With r2SCAN, we obtain for BaMg2Bi2 (space group I4/mmm) (remark: without LO-TO splitting) a maximum zone-center phonon frequency (no LO-TO splitting) of 248 cm-1.

With PET-MAD-S 1.6 (machine-learned potential), we obtain for Mg2LaZnP3 (space group P63/mmc) a formation energy per atom of -1.0 eV/atom.

Calculations on MnCo3Se4 (space group P-43m) with PBEsol yield a DOS near E_F (about ±0.4 eV) of 0.882 states/eV per atom, a spin polarization near the Fermi level of -4.28 %, a Hill shear modulus of 17.42 GPa, an E_VRH of 47.67 GPa, a single-crystal elastic constant C11 of 99.12 GPa and a single-crystal elastic constant C12 of 40.93 GPa.

Experiment gives Zr2Ni2Sn (P4/mbm) a volume of 17.05 Å³/atom (diffraction). Calculations on Zr2Ni2Sn (space group Cmmm) with HSE06 yield a V/N of 17 Å³/atom.

With PET-OMat-S (machine-learned potential), we obtain for ScAu4In (space group Cmmm) a bulk modulus B of 110 GPa.

With r2SCAN, we obtain for RbCdBiF6 (space group P312) a CBM effective mass of 1.14 m_e.

With r2SCAN, we obtain for Ti3Ru (space group Pm-3n) a formation energy per atom of -0.3 eV/atom.

Calculations on SiSn (space group P63mc) with PBEsol yield a V/N of 27 Å³/atom.

Calculations on KTl3Br4 (space group Pm-3m) with PET-OMAD-S (machine-learned potential) yield a formation energy per atom of -1.1 eV/atom.

With HISS, we obtain for MgZnS2 (space group I-42d) a calculated min. direct gap of 4.511 eV.

With r2SCAN, we obtain for Na3Li3TePo2 (space group Imm2) (uniaxially strained by +1.5% along [001]) a longest Na–X distance (X = first-shell neighbor) of 3.674 angstrom and a mean transverse strain ε_trans of -0.392 %.

With r2SCAN, we obtain for HfTa2N (space group P4/nmm) a DOS near E_F (about ±0.2 eV) of 0.612 states/eV per atom.